K2CuO2 (Immm) by r2SCAN+U => net magnetic moment μ 0.00 μB per atom
sphalerite-type CdSe by DFT-r2SCAN => V/N 28.9 Å^3/atom [measured: CdSe (P63mc): volume 28.05 Å³/atom (diffraction)]
monoclinic Cu₄Lu₂O₅ (P2₁/m) by DFT-r2SCAN => formation energy per atom -1.98 eV per atom
rhombohedral Bi₃Li₃PbTe₇ (R3) by DFT-r2SCAN => B_0 26 GPa
orthorhombic H₅HoNiSr (Pbcm) by DFT-r2SCAN => B_0 64 GPa
trigonal CV₂ (P3̄m1) by DFT-r2SCAN => V/N 10.8 Å^3/atom [measured: CV2 (Pbcn): volume 10.99 Å³/atom (diffraction)]
BeS (Imm2) by DFT-r2SCAN => net magnetic moment μ 0.00 μB per atom
monoclinic Ag₂HgSiTe₄ (Pc) by DFT-HSE06 => computed minimum vertical gap between the valence and conduction bands 1.14 eV
monoclinic Ag₂Cd₃Se₆Si (Cc) by r2SCAN+rVV10 => calculated density 5.86 g/cm^3, energy above the lowest-energy combination of other phases 14 meV atom⁻¹, E_coh 3.14 eV per atom
orthorhombic AuInTe₄Zn₂ (Pmn2₁) by DFT-r2SCAN => calculated density 6.41 g/cm^3, energy above the lowest-energy combination of other phases 35 meV atom⁻¹, E_coh 2.65 eV per atom
orthorhombic B₆HfMg₂ (Cmmm) by DFT-PBEsol => calculated density 5.64 g/cm^3, Fermi-level density of states 0.18 per eV per atom
Zr6SnTe2 (P-62m), no spin by r2SCAN+rVV10 => formation energy per atom -0.62 eV per atom